DFT results

optB88-vdW run on ordered NaBr₀.₇₅Cl₀.₂₅ (space group Pm3̄m, No. 221), +1% biaxial strain in the (001) plane finished: me* = 0.34 mₑ
DFT (PBE) run on Fe₂Co₆NiSi₃ (space group I4/mmm, No. 139), +2% uniaxial strain along [100] finished: total magnetic moment per atom = 1.02 μB/atom
GFN1-xTB (tight binding) run on ordered Si₀.₅Ge₀.₅ (space group P6₃mc, No. 186) (remark: without LO-TO splitting) finished: top zone-centre optical mode = 437 cm⁻¹; vs expt.: Si0.5Ge0.5 (diamond-type random alloy, Fd-3m): highest zone-centre phonon 490 cm⁻¹ (film, 300 K, Raman scattering)
PET-MAD-S 1.6 (machine-learned potential) run on Ga2PSb (space group P3m1) (remark: without LO-TO splitting) finished: top zone-centre optical mode = 342 cm⁻¹
DFT (PBE) run on W₂MoO₉ (space group Cmmm, No. 65) finished: calculated bandgap = 0.17 eV
DFT (PBEsol) run on Sn₂Cu₅Te₇ (space group C2, No. 5), -3% uniaxial strain along [001] finished: mean atomic volume = 27.1 Å³ per atom
SevenNet-l3i5 (machine-learned potential) run on AuHgGe₈ (space group C222, No. 21) finished: lowest optical-branch frequency at the BZ center (negative for an imaginary mode) = 24.73 cm⁻¹
PBE0 run on stishovite (SiO₂) (space group P4₂/mnm, No. 136) finished: calculated Eg^dir = 8.321 eV; vs expt.: optical gap 8.75 eV (single crystal, 290 K, optical absorption threshold)
DFT (PBEsol) run on argutite (GeO₂), +1% biaxial strain in the (001) plane, other dimensions held finished: mean nearest-neighbour distance = 1.890 Å, shortest bond length from O to its first coordination sphere = 1.890 Å, largest O–ligand distance in the first coordination shell = 1.942 Å
GFN1-xTB (tight binding) run on In2PAs (space group R3m) finished: mean atomic volume = 27.2 Å³ per atom
hybrid DFT (HSE06) run on Na₂Cu₄S₃ (space group C2/m, No. 12) finished: calculated bandgap = 0.81 eV
DFT (LDA) run on Al₂Te₃ (space group R3, No. 146), +3% shear strain between [1-100] and [0001] (remark: doubtful) finished: me* = 0.29 mₑ
WC run on CsPbBr₂Cl (space group P4/mmm, No. 123), -0.8% biaxial strain in the (100) plane finished: me* = 0.19 mₑ
DFT (LDA) run on Ga₄N₃Cl₃, 2D sheet, +2% uniaxial strain along a shortest lattice vector finished: unit-cell parameter a = 3.291 Å, b-axis lattice constant = 15.95 Å, mean nearest-neighbour distance = 1.946 Å, thickness d from the bottommost to the topmost atom = 5.523 Å, shortest bond length from Cl to its first coordination sphere = 2.108 Å, largest Cl–ligand distance in the first coordination shell = 2.284 Å
DFT (LDA) run on WPdGe (space group P-62m) (remark: doubtful: it includes the strain energy of another functional's geometry) finished: formation energy from the elements = 0.06 eV atom⁻¹
DFT (r2SCAN) run on ZrTaNb4N6 (space group C2/m), at 2.5 GPa finished: unit-cell parameter a = 16.25 Å, b-axis lattice constant = 3.125 Å, lattice constant c = 5.420 Å, theoretical density = 9.248 g/cm3, mean nearest-neighbour distance = 2.191 Å, shortest bond length from Nb to its first coordination sphere = 2.171 Å